monoclinic ZnSb2O6 in C2/m, P = 5 GPa by PBEsol → atomic volume 11.7 Å³ per atom [measured: ZnSb2O6 (P42/mnm) at ambient pressure: volume = 11.19 Å³/atom (diffraction)]
NbP2 in C2/m, +1% biaxial strain in the (001) plane by HSE06 (remark: doubtful: the cell isn't fully relaxed) → theoretical E_gap 0.00 eV
TiAl3 in Fm-3m by AM05+SOC → density of states within about 0.2 eV of the Fermi energy 1.054 states/eV per atom
rhombohedral MgFeC2O6 in R-3 by PBEsol → elastic stiffness constant C33 145.8 GPa, elastic stiffness constant C44 46.90 GPa, Poisson's ratio (Voigt–Reuss–Hill average) 0.314, longitudinal wave speed cL in a polycrystal 7.244 km/s, S-wave velocity of the polycrystalline material 3.774 km/s, Debye temperature from elastic constants 596.5 K
monoclinic Ag5Te2Cl in C2/m, constrained to the Ag5Se2Cl lattice by PBE0-1/3 → theoretical lowest direct bandgap 2.864 eV
orthorhombic Zn2AlNSe2 in Cmc21 by PBEsol → S-wave velocity of the polycrystalline material 2.851 km/s, Debye temperature from elastic constants 364.2 K
monoclinic FeNb2S6 in Cm, +1.6% strain along the [010] axis, no transverse cell relaxation by vdW-DF-C09 → theoretical lowest direct bandgap 1.188 eV
SnGeBi4Se8, sheet, +4% biaxial strain in its plane by BLYP+D3(BJ) (remark: doubtful) → WF 5.57 eV
tetragonal Cr2Rh5Pt in I4/mmm by PBEsol → atomic volume 13.3 Å³ per atom
orthorhombic Mg2Zn2SSe2Te in Amm2 by B1WC → theoretical E_gap 1.86 eV
rhombohedral Y4CuZnGa2 in R-3m by r²SCAN → atomic volume 22.3 Å³ per atom
trigonal MgMoF6 in P-31c, -0.8% equibiaxial strain in (0001) by PBEsol → net magnetic moment μ 0.25 Bohr magnetons per atom